[rev-vdW-DF2] rhombohedral bismuth selenide, uniaxial [112̄0] strain of -0.5%: E(ε) − E(0) = 0.138 meV atom⁻¹, uniaxial stress (+ tensile, − compressive) = -0.296 GPa
[DFT-PBEsol] GaRu₂U₂ (P4/mbm, no. 127): volume per atom = 18.2 Å^3/atom
[HSE06+D3(BJ)] HfSnS3Se (Cm), -2.4% uniaxial strain along [010] (remark: doubtful): calculated direct band gap = 1.137 eV
[WC] CuPt₅P (P4/mmm, no. 123), +2.4% axial strain along [100] at fixed cross-section: DOS within ~0.2 eV of E_F = 0.825 states/eV per atom
[hybrid DFT (HSE06)] UAg2Si2 (I4/mmm) (remark: doubtful: it includes the strain energy of another functional's geometry): heat of formation = -0.32 eV/atom
[SevenNet-l3i5 (machine-learned potential)] GaInRh₄Fe₂ (P4/mmm, no. 123): C44 = 63.46 GPa, Hill-averaged Poisson ratio = 0.384, polycrystalline P-wave velocity = 4.831 km/s, aggregate shear-wave velocity V_S = 2.100 km/s, θ_D from the mean sound velocity = 288.6 K
[Stillinger-Weber (force field)] wurtzite cadmium selenide: volume per atom = 27.7 Å^3/atom; vs expt.: volume = 28.05 Å³/atom (diffraction)
[hybrid DFT (HSE06)] CsBiSe₂ (R3̄m, no. 166): heat of formation = -0.82 eV/atom
[DFT-PBEsol] GaIn₂PAs₂ (I4̄m2, no. 119): B_0 = 63 GPa
[OFR2] MnCoY₂CSi₂ (Cm, no. 8): DOS within ~0.2 eV of E_F = 0.467 states/eV per atom
[hybrid DFT (HSE06)] In₃MgCd₄ (R3̄m, no. 166): calculated electronic band gap = 0.00 eV
[PET-MAD-S 1.6 (machine-learned potential)] CdAgTlS₂ (P2/c, no. 13): Voigt–Reuss–Hill shear modulus = 7.61 GPa, Hill-averaged Young's modulus = 20.36 GPa, Hill-averaged Poisson ratio = 0.338, polycrystalline P-wave velocity = 2.243 km/s, aggregate shear-wave velocity V_S = 1.109 km/s, θ_D from the mean sound velocity = 124.7 K
[DFT (LDA)] LiClF₆ (R3̄, no. 148) (remark: doubtful: it relaxed to a cell whose proportions differ from the given one's by over 8%): calculated electronic band gap = 3.13 eV
[DFT-PBEsol] Pt₂Mg (Fd3̄m, no. 227), at the lattice parameters of MgNi₂: B_0 = 613 GPa
[WC] Ta2WB6 (R-3m), +2% uniaxial strain along [11-20]: DOS within ~0.2 eV of E_F = 0.384 states/eV per atom
[PET-OMat-S (machine-learned potential)] PdSiS (Pca21): B_0 = 115 GPa
[PBEsol+DMFT] Ti₂TaHfO₈ (C2/m, no. 12), at the lattice parameters of HfTaNb₂O₈: long-time d-shell moment in the paramagnet (maximum over sites) = 0.419 Bohr magnetons, largest unscreened (instantaneous) d-shell local moment = 1.228 Bohr magnetons, quasi-particle mass in units of the bare band mass = 1.616
[SevenNet-l3i5 (machine-learned potential)] SnNi₄Ag (F4̄3m, no. 216): heat of formation = -0.06 eV/atom
[r2SCAN+D3(BJ)] sulfur dioxide (SO₂) (Aea2, no. 41), P = 0.5 GPa: volume per atom = 16.3 Å^3/atom; vs expt.: SO2 (Aea2) at ambient pressure: volume = 18.45 Å³/atom (143 K, diffraction)
[DFT-PBEsol] barium tetragermanate (BaGe₄O₉) (P321, no. 150), (112̄0) in-plane biaxial strain of -0.8%: calculated electronic band gap = 3.33 eV
[r2SCAN+rVV10] C₄Br₂F₆Te (C2/c, no. 15), P = 3 GPa: volume per atom = 15.2 Å^3/atom
[BLYP] HfSrBaS₄ (Cmmm, no. 65), (001) in-plane biaxial strain of +1% (remark: doubtful): hole effective mass (harmonic mean over directions) = 0.883 mₑ
[hybrid DFT (HSE06)] ScIn3C3 (P63/mmc): heat of formation = 0.49 eV/atom
[DFT (r2SCAN)] Nb6MoRu (Fmmm): volume per atom = 17.0 Å^3/atom
[PET-OMat-S (machine-learned potential)] Pt₈Co₂Mn (C2/m, no. 12), (100) in-plane biaxial strain of -3%: E(ε) − E(0) = 22.31 meV atom⁻¹, average of the two in-plane principal stresses (tension taken as positive) = -8.509 GPa
[mBJ] CaMg5As4 (P-3m1), +2% biaxial strain in the (0001) plane, other dimensions held: hole effective mass (harmonic mean over directions) = 0.300 mₑ
[DFT-PBEsol] CoPd2 (Pnma): net magnetic moment μ = 0.88 μ_B/atom
[hybrid DFT (HSE06)] ScRbI₄O₁₂ (C2, no. 5): calculated electronic band gap = 4.98 eV
[HSE03] AlNi₄W (F4̄3m, no. 216) (remark: doubtful; without LO-TO splitting): ω_max(Γ) = 436 1/cm
[DFT (r2SCAN)] V₂Ti₂C₃ (R3m, no. 160), (0001) in-plane biaxial strain of +1%: volume per atom = 10.8 Å^3/atom
[r2SCAN+rVV10] Ga5B3N7P (P3m1): DOS within ~0.4 eV of E_F = 0.092 states/eV per atom
[GFN1-xTB (tight binding)] PbSnGe₄Si₁₀ (Amm2, no. 38), (010) in-plane biaxial strain of -0.75%: volume per atom = 23.9 Å^3/atom